First-principles data

compound	symmetry	case	measured	method	remark	volume [Å³/atom]
NaCl-type LaS	-	-	volume 25.08 Å³/atom (diffraction)	MS2	-	25.2
LaCeBr6	P-6, #174	+1.5% uniaxial strain parallel to [0001]	-	PBE	-	32.0
Co4GeSi3	R3	+1% uniaxial strain along [0001]	-	MACE-MPA-0 (machine-learned potential)	-	11.2
Hf5Ni9As7	Amm2, #38	-	-	PBE	-	14.7
Ta2Nb2AsP3	C2, #5	-1% uniaxial strain parallel to [010]	-	PBEsol	-	15.8
CdSi4	Fmmm, #69	-	-	PBEsol	-	18.5
B3Sb2As	Imm2, #44	-1.5% (001) biaxial strain	-	PBEsol	-	16.1
Dy2O2Te	I4/mmm	+0.75% biaxial strain in the (001) plane	unstrained Dy2O2Te (I4/mmm): volume 19.09 Å³/atom (diffraction)	CHGNet 0.3.0 (machine-learned potential)	-	19.4
Na2V6O13	C2/m, #12	-	-	PBE+U	-	11.8
InAu7O4	C2/m, #12	+1% (100) biaxial strain	-	TPSS	-	18.7
tetragonal ZrO2	-	+2.4% uniaxial strain parallel to [110]	unstrained ZrO2 (P42/nmc): volume 11.13 Å³/atom (diffraction)	rigid-ion Morse (force field)	doubtful	11.2
RuCoSi4	R-3m, #166	at 16 gigapascals	-	PBE	-	13.0